DFT results

formula  symmetry  case  functional  remark  net magnetic moment [μB per atom]  observed
NiPt2  I4/mmm, #139  -  BEEF-vdW  -  0.52  -
MgPt2Ni  Cmmm  -  AM05  -  0.00  -
VNi2Si2  I4/mmm  -  N12  -  0.14  -
LiMgPdSn-type VFeCoSi  -  -  optB88-vdW+SOC  -  0.48  VFeCoSi (alloy, Fm-3m): saturation moment per atom 0.525 μB (film, 10 K, saturation magnetisation)
Heusler NbCo2Al  -  under +3% shear between [001] and [110]  PBEsol+SOC  -  0.50  unstrained NbCo2Al (Fm-3m): saturation moment per atom 0.3375 μB
Ba3IrO6  C2/m, #12  -  optPBE-vdW  not the ground state  0.30  -
MnSiO3  R-3  +1.6% biaxial strain in the (0001) plane  OFR2  -  0.00  -
FeScF6  R-3, #148  in the FeAuF6 lattice  r²SCAN  -  0.62  -
NaLi2MoF6  R-3, #148  under uniaxial strain of +3% in the [0001] direction, other dimensions fixed  GGA-PBEsol  -  0.30  -
MnAgGa  P63/mmc, #194  in the MnCuGa lattice  GGA-PBEsol  -  0.90  -
Mn2IrGe  P4/mmm, #123  -  WC  doubtful: the result may owe much to the strain of another method's geometry  1.37  -
Fe9Zn2Cd  Cmmm, #65  -  r²SCAN  -  1.96  -